Computed values

r2SCAN+U run on BaRuO3 (space group Pna21, orthorhombic) finished: max. atomic moment = 1.06 Bohr magnetons, μ0M = 0.00 T; vs experiment: BaRuO3 (3C cubic perovskite, Pm-3m): saturation moment per atom = 0.16 μB
r2SCAN meta-GGA run on CuAu8In7Se16 (space group P2, monoclinic) finished: max. atomic moment = 0.38 Bohr magnetons, μ0M = 0.00 T, lowest energy among non-FM spin configurations, referenced to FM = -5 meV per magnetic atom
r2SCAN meta-GGA run on Ti2AsTe (space group P-6m2, hexagonal) (remark: the magnetic order is undecided) finished: max. atomic moment = 0.65 Bohr magnetons, μ0M = 0.00 T, magnitude of the spin polarisation of the Fermi-level density of states = 0.00 %
r2SCAN meta-GGA run on Zr3Fe3SiP2 (space group P-62m) finished: max. atomic moment = 2.22 Bohr magnetons, μ0M = 0.00 T, magnitude of the spin polarisation of the Fermi-level density of states = 0.00 %, lowest energy among non-FM spin configurations, referenced to FM = -106 meV per magnetic atom
DFT (PBEsol) run on Ca2PaB6C6 (space group Pbam) (remark: the magnetic order is undecided) finished: max. atomic moment = 0.20 Bohr magnetons, μ0M = 0.03 T, magnitude of the spin polarisation of the Fermi-level density of states = 9 %, lowest energy among non-FM spin configurations, referenced to FM = 0.0 meV per magnetic atom
r2SCAN meta-GGA run on Fe2Pd6Cu (space group P-31m, trigonal) finished: max. atomic moment = 3.41 Bohr magnetons, μ0M = 0.76 T, magnitude of the spin polarisation of the Fermi-level density of states = 64 %, lowest energy among non-FM spin configurations, referenced to FM = 32.6 meV per magnetic atom
r2SCAN meta-GGA run on La2Ni3 (space group R-3m, rhombohedral) finished: max. atomic moment = 0.29 Bohr magnetons, μ0M = 0.17 T, magnitude of the spin polarisation of the Fermi-level density of states = 36 %
r2SCAN meta-GGA run on Mn4SiSe8 (space group F-43m, cubic) finished: max. atomic moment = 3.87 Bohr magnetons, μ0M = 0.65 T, magnitude of the spin polarisation of the Fermi-level density of states = 90 %, lowest energy among non-FM spin configurations, referenced to FM = 32.9 meV per magnetic atom
r2SCAN meta-GGA run on Sc2MgC (space group P3m1) (remark: the magnetic order is undecided) finished: max. atomic moment = 0.22 Bohr magnetons, μ0M = 0.02 T, magnitude of the spin polarisation of the Fermi-level density of states = 7 %, lowest energy among non-FM spin configurations, referenced to FM = 0.0 meV per magnetic atom
r2SCAN meta-GGA run on TiFe40Zn7 (space group P-42m, tetragonal) finished: max. atomic moment = 2.84 Bohr magnetons, μ0M = 2.06 T, magnitude of the spin polarisation of the Fermi-level density of states = 41 %
r2SCAN meta-GGA run on Ag3CrF6 (space group R-3c, rhombohedral) (remark: the magnetic order is undecided) finished: max. atomic moment = 2.40 Bohr magnetons, μ0M = 0.24 T, lowest energy among non-FM spin configurations, referenced to FM = 0.0 meV per magnetic atom
r2SCAN meta-GGA run on Lu4Mn4B13C3 (space group Pm, monoclinic) finished: max. atomic moment = 2.64 Bohr magnetons, μ0M = 0.00 T, magnitude of the spin polarisation of the Fermi-level density of states = 0.00 %, lowest energy among non-FM spin configurations, referenced to FM = -12 meV per magnetic atom
r2SCAN meta-GGA run on Ba3CaU4Pt8 (space group Cmm2, orthorhombic) finished: max. atomic moment = 2.21 Bohr magnetons, μ0M = 0.00 T, magnitude of the spin polarisation of the Fermi-level density of states = 0.00 %, lowest energy among non-FM spin configurations, referenced to FM = -17.9 meV per magnetic atom
r2SCAN+rVV10 run on Bi7MoO8(NO3)8 (space group Cm, monoclinic) finished: max. atomic moment = 0.66 Bohr magnetons, μ0M = 0.00 T, lowest energy among non-FM spin configurations, referenced to FM = -1 meV per magnetic atom
r2SCAN+U run on MgFe5O9 (space group P-1, triclinic) finished: max. atomic moment = 3.87 Bohr magnetons, lowest energy among non-FM spin configurations, referenced to FM = -184 meV per magnetic atom
r2SCAN meta-GGA run on KTi3Mo10S26 (space group P63/m, hexagonal) (remark: the magnetic order is undecided) finished: max. atomic moment = 0.33 Bohr magnetons, μ0M = 0.00 T, lowest energy among non-FM spin configurations, referenced to FM = -1 meV per magnetic atom
r2SCAN meta-GGA run on V2W13MoSnAs (space group I4mm, tetragonal) (remark: the magnetic order is undecided) finished: max. atomic moment = 0.46 Bohr magnetons, μ0M = 0.00 T, magnitude of the spin polarisation of the Fermi-level density of states = 0.00 %, lowest energy among non-FM spin configurations, referenced to FM = -0.3 meV per magnetic atom
r2SCAN meta-GGA run on Gd16CoSi7O40 (space group P1, triclinic) (remark: the magnetic order is undecided) finished: max. atomic moment = 6.87 Bohr magnetons, μ0M = 0.13 T, lowest energy among non-FM spin configurations, referenced to FM = -5 meV per magnetic atom
r2SCAN meta-GGA run on Ti2FeCo3 (space group R-3m, rhombohedral) finished: max. atomic moment = 2.58 Bohr magnetons, μ0M = 0.71 T, magnitude of the spin polarisation of the Fermi-level density of states = 45 %, lowest energy among non-FM spin configurations, referenced to FM = 76 meV per magnetic atom
HSE06 hybrid DFT run on orthorhombic Ni3Sn2 finished: max. atomic moment = 0.44 Bohr magnetons, μ0M = 0.14 T
rev-vdW-DF2 run on Ba4InO (space group Cmcm, orthorhombic) (remark: the magnetic order is undecided) finished: max. atomic moment = 0.05 Bohr magnetons, μ0M = 0.06 T, magnitude of the spin polarisation of the Fermi-level density of states = 28 %
r2SCAN+U run on CeNi16Si7O32 (space group P-43m) (remark: the magnetic order is undecided) finished: max. atomic moment = 1.71 Bohr magnetons, μ0M = 0.00 T, lowest energy among non-FM spin configurations, referenced to FM = -2 meV per magnetic atom
r2SCAN meta-GGA run on La2MgIrO6 (space group P21/c, monoclinic) finished: max. atomic moment = 0.45 Bohr magnetons, μ0M = 0.00 T, lowest energy among non-FM spin configurations, referenced to FM = -4 meV per magnetic atom; vs experiment: ordered moment = 0.6 μB (for Ir, new refinement of earlier neutron powder data)
r2SCAN meta-GGA run on HfMnBi (space group P4/nmm) finished: max. atomic moment = 3.64 Bohr magnetons, μ0M = 0.00 T, magnitude of the spin polarisation of the Fermi-level density of states = 0.00 %, lowest energy among non-FM spin configurations, referenced to FM = -4.2 meV per magnetic atom
r2SCAN meta-GGA run on Zr3Nb2MnGe3 (space group Immm, orthorhombic) finished: max. atomic moment = 3.50 Bohr magnetons, μ0M = 0.02 T, magnitude of the spin polarisation of the Fermi-level density of states = 1 %, lowest energy among non-FM spin configurations, referenced to FM = -97 meV per magnetic atom
r2SCAN meta-GGA run on Ni3Ir2Zn4GeSb (space group P3m1, trigonal) (remark: the magnetic order is undecided) finished: max. atomic moment = 0.30 Bohr magnetons, μ0M = 0.00 T, magnitude of the spin polarisation of the Fermi-level density of states = 0.00 %, lowest energy among non-FM spin configurations, referenced to FM = -3 meV per magnetic atom
r2SCAN meta-GGA run on Cu2FeS3 (space group Imm2, orthorhombic) finished: max. atomic moment = 3.33 Bohr magnetons, μ0M = 0.00 T, magnitude of the spin polarisation of the Fermi-level density of states = 0.00 %, lowest energy among non-FM spin configurations, referenced to FM = -39 meV per magnetic atom
r2SCAN+rVV10 run on Al7Cr3Te14 (space group R-3, rhombohedral) (remark: the magnetic order is undecided) finished: max. atomic moment = 3.55 Bohr magnetons, μ0M = 0.18 T, magnitude of the spin polarisation of the Fermi-level density of states = 100 %, lowest energy among non-FM spin configurations, referenced to FM = 1 meV per magnetic atom
r2SCAN+U run on Cs9K3Fe2W4O24 (space group P-3m1, trigonal) finished: max. atomic moment = 1.42 Bohr magnetons, μ0M = 0.00 T, lowest energy among non-FM spin configurations, referenced to FM = -1 meV per magnetic atom
r2SCAN meta-GGA run on Pd30Zn4As (space group Amm2) (remark: the magnetic order is undecided) finished: max. atomic moment = 0.12 Bohr magnetons, μ0M = 0.05 T, magnitude of the spin polarisation of the Fermi-level density of states = 14 %, lowest energy among non-FM spin configurations, referenced to FM = 0.0 meV per magnetic atom
r2SCAN meta-GGA run on Hf11Mn2Os8Ir3 (space group P-3m1, trigonal) finished: max. atomic moment = 4.07 Bohr magnetons, μ0M = 0.14 T, magnitude of the spin polarisation of the Fermi-level density of states = 21 %, lowest energy among non-FM spin configurations, referenced to FM = 28 meV per magnetic atom
r2SCAN meta-GGA run on Sr7Y5Os4O24 (space group P1, triclinic) finished: max. atomic moment = 1.27 Bohr magnetons, μ0M = 0.00 T, magnitude of the spin polarisation of the Fermi-level density of states = 2 %, lowest energy among non-FM spin configurations, referenced to FM = -18 meV per magnetic atom